Calculations on the Va_Au^0 defect in B2 AuZn (32-site supercell) with r2SCAN meta-GGA yield an average DOS within approximately ±0.4 eV of the Fermi level of 0.233 states/eV per atom. With DFT (PBEsol), we obtain for HgCd3Se4 (R3m, rhombohedral) a lattice parameter a of 4.320 Å and a lattice constant c of 42.23 Å. Calculations on zinc aluminate spinel with DFT (PBEsol) yield an atomic volume of 9 Å³ per atom. In the lab, it shows a volume of 9.46 Å³/atom (diffraction). With rev-vdW-DF2, we obtain for the (001) surface of scheelite-type PbWO4 (I41/a) (9.0 Å film) a calculated Eg (direct) of 3.200 eV. When bulk PbWO4 (scheelite, I41/a) is measured, the band gap is 3.9 eV. Calculations on L10 PtNi (110) (d_slab = 7.7 Å) with DFT (PBE) yield an average DOS within approximately ±0.2 eV of the Fermi level of 1.628 states/eV per atom, a near-EF spin polarization of -53.93 % and a maximum atom-resolved spin moment of 0.798 μ_B. Calculations on MoW2Si6 (C222, orthorhombic) with PET-OMAD-S (machine-learned potential) yield a lowest q = 0 optical phonon frequency ν_opt (minus sign if imaginary) of 145.3 cm^-1. With r2SCAN meta-GGA, we obtain for TiP-type hafnium phosphide (11-20) (P6_3/mmc, hexagonal) (d_slab = 3.6 Å) a workfunction of 4.6 eV. With DFT-LDA, we obtain for GeTiO3 (R-3, rhombohedral) a calculated Eg of 1.0 eV.